DFT results

rock-salt SrO in Fm-3m was studied in SevenNet-0 (machine-learned potential), where its average volume per atom equals 17.7 A^3/atom. Measurements on SrO (Fm-3m) find a volume of 17.19 Å³/atom (298 K, diffraction). zinc-blende CdTe in F-43m (+1% biaxial strain in the (111) plane) was studied in CHGNet 0.3.0+D3(BJ) (machine-learned potential) (remark: without LO-TO splitting), where its top zone-centre optical mode equals 114 cm-1. In experiments on unstrained CdTe (F-43m), the highest zone-centre phonon is 141 cm⁻¹ (Raman scattering). Within rev-vdW-DF2, WMoS4 in P-6m2 (under 4 GPa) is found to have an average volume per atom of 16.8 A^3/atom. Within PBE+U, Ba4Sc2Ni2O9 in Fmmm is found to have a net spin moment of 0.00 μB per atom. SnSi5C6 in P3m1 (under 10 GPa) was studied in DFT-PBEsol, where its relative volume change equals -4.439 %. Within LAK, Li2NbBiO6 in R3 (uniaxial strain ε = +2% along [0001]) is found to have a directionally averaged hole effective mass (harmonic mean) of 1.898 mₑ. Within LDA (VWN), MnFeNi2 in Pmmm ((001) biaxial strain, ε = -2%) is found to have a density of states N(E) averaged over approximately EF ± 0.4 eV of 1.088 states/eV per atom and a max. atomic spin moment ms of 2.512 μ_B. Within DFT-PBEsol, Zr3Ti3In2C2 in P4mm is found to have a density of states N(E) averaged over approximately EF ± 0.2 eV of 0.664 states/eV per atom. gray antimony (Sb) (uniaxial strain ε = -0.75% along [0001]) was studied in DFT-PBE (remark: without LO-TO splitting), where its top zone-centre optical mode equals 144 cm-1. As measured, unstrained Sb (rhombohedral beta-antimony, R-3m) has a highest zone-centre phonon of 150.1 cm⁻¹ (Raman microscopy). Within DFT-PBEsol, MoSi2-type OsAl2 ((001) biaxial strain, ε = +0.8%) is found to have a strain energy per atom of 2.141 meV/atom and an average in-plane stress (σxx + σyy)/2 (tensile > 0) of 3.076 GPa. Within MACE-MPA-0 (machine-learned potential), SrPbTi2O6 in P4/mmm (-1% biaxial strain in the (001) plane) is found to have an average volume per atom of 12.2 A^3/atom. Within DFT-PBEsol, Au3Ag2Sn in C2/m ((001) biaxial strain, ε = +1.2%) is found to have a lattice parameter a of 9.103 Å, a b lattice parameter of 4.931 Å, a c lattice constant of 5.712 Å, a crystallographic density Dx of 14.13 g cm⁻³, a ⟨dNN⟩ of 2.824 Å and a shortest bond length from Au to its first coordination sphere of 2.808 Å.